1. ScIBr (P2<sub>1</sub>/m), two-dimensional (2D) nanosheet, 4 monolayers: DFT-LDA (remark: doubtful: the cells may differ in a second way, such as a distortion that only some of them made, so their differences needn't come from the stated change) density of electronic states g(E) within roughly 0.2 eV on either side of the Fermi level 0.694 states/eV per atom
2. hexagonal Gd<sub>2</sub>O<sub>3</sub>: MACE-MPA-0 (machine-learned potential) mean atomic volume 14.4 A^3/atom [experiment: Gd2O3 (Ia-3): volume 15.70 Å³/atom (diffraction)]
3. ScCu<sub>9</sub>In<sub>2</sub> (C2/m), neutral Cu vacancy (VCu) (site 3 of 3), relative to the pure elements, supercell of 36 atoms: DFT (PBEsol) defect formation energy 1.06 eV
4. zinc-blende GaN (F-43m), Sc on the Ga site (ScGa), 1 out of 16: DFT (PBEsol) substitution energy -1.78 eV
5. Sr<sub>2</sub>CeO<sub>4</sub> (Pbam), (100) face, slab thickness = 12.1 Å: sX-LDA valence band maximum below the vacuum level 6.10 eV
6. Ti3Mo3Ge2Si (P-62m), (10-10) surface, 6.0 Å film: DFT-LDA (remark: doubtful: it includes the strain energy of another functional's geometry) surface energy γ 2.43 J/m²
7. ScHfPd<sub>6</sub> (P4/mmm): HSE06 hybrid DFT (remark: doubtful) density of electronic states g(E) within roughly 0.4 eV on either side of the Fermi level 0.158 states/eV per atom
8. MoIr<sub>5</sub>Al<sub>4</sub> (P4/mmm), (101) face, slab thickness = 5.7 Å: HSE06 hybrid DFT computed VBM–CBM gap 0.00 eV
9. Sr<sub>2</sub>CaPbSe<sub>4</sub> (P2/m), Al on the Pb site (AlPb), 1 out of 4: optB88-vdW (remark: doubtful: it includes the strain energy of another functional's geometry) substitution energy 0.99 eV
10. BaRuIrAs2 (I-4m2), (100) surface, 6.1 Å film: HSE06 hybrid DFT electron work function 3.96 eV
11. CaMg6Y2 (P-31m), neutral Mg interstitial, 54-atom cell: r2SCAN meta-GGA density of electronic states g(E) within roughly 0.4 eV on either side of the Fermi level 0.783 states/eV per atom
12. In<sub>5</sub>As<sub>4</sub>Sb (I-4): DFT (PBEsol) formation energy per atom -0.18 eV/atom
13. LuFe4B (P6/mmm): r2SCAN meta-GGA density of electronic states g(E) within roughly 0.4 eV on either side of the Fermi level 0.480 states/eV per atom, electron spin polarization in an energy window around E<sub>F</sub> -29.58 %, maximum local spin moment 2.765 Bohr magnetons
14. CsNaMg<sub>2</sub>Bi<sub>2</sub> (P4mm): PET-MAD-S 1.6+D3(BJ) (machine-learned potential) elastic stiffness constant C<sub>44</sub> 6.71 GPa, Poisson's ratio (Voigt–Reuss–Hill average) 0.252
15. Ge<sub>3</sub>Si<sub>11</sub>C<sub>2</sub> (P1), P on the C site (PC) (next to 4 Si), 1 out of 4: HSE06 hybrid DFT (remark: doubtful: the cell isn't fully relaxed) density of electronic states g(E) within roughly 0.4 eV on either side of the Fermi level 0.100 states/eV per atom
16. BaMnPtO<sub>6</sub> (P312): HSE06 hybrid DFT computed VBM–CBM gap 1.04 eV
17. orthorhombic PbN3Br (Pnma), (010) facet, slab thickness = 8.4 Å: DFT (PBEsol) valence band maximum below the vacuum level 6.08 eV
18. beta-Yb<sub>2</sub>Si<sub>2</sub>O<sub>7</sub>, N on the O site (NO) (site 1 of 3), doped with 7.14% nitrogen: HSE06 hybrid DFT (remark: doubtful: this method may have relaxed the cell to another structure than the given one) density of electronic states g(E) within roughly 0.4 eV on either side of the Fermi level 0.365 states/eV per atom
19. CaAg (Pm-3m): PET-OMat-S (machine-learned potential) mean atomic volume 25.8 A^3/atom [experiment: CaAg (Cmcm): volume 27.05 Å³/atom (diffraction)]
20. SrAu2SiTe3Se (P1): r2SCAN meta-GGA hole effective mass (harmonic mean over directions) 0.619 m_0, G<sub>H</sub> 9.03 GPa, Hill-averaged Young's modulus 23.92 GPa, Poisson's ratio (Voigt–Reuss–Hill average) 0.324, polycrystalline longitudinal elastic wave velocity v<sub>l</sub> 2.327 km s⁻¹
21. Ni<sub>2</sub>VPO<sub>7</sub> (Cm), neutral O vacancy (Vac<sub>O</sub>) (site 1 of 5), 33-atom host supercell: HLE17 (remark: doubtful: the moment doesn't fit the electron count, so bands are partly filled on this k-mesh) net magnetic moment of the simulation cell (spin only) 11.4 Bohr magnetons, maximum local spin moment 1.616 Bohr magnetons
22. Ba<sub>5</sub>Sb<sub>4</sub> (P2<sub>1</sub>/c), Pb on the Sb site (PbSb) (7-fold site), 1 out of 16: PET-OMat-S (machine-learned potential) substitution energy 1.74 eV
23. Ba4AuGa (P4/mmm): r2SCAN meta-GGA cell length a 4.094 Å, length of lattice vector c 15.56 Å
24. Cs<sub>2</sub>GeSb<sub>2</sub> (C2/c), Pb on the Ge site (PbGe), 1 out of 6: HSE06 hybrid DFT (remark: doubtful: it includes the strain energy of another functional's geometry) substitution energy 0.29 eV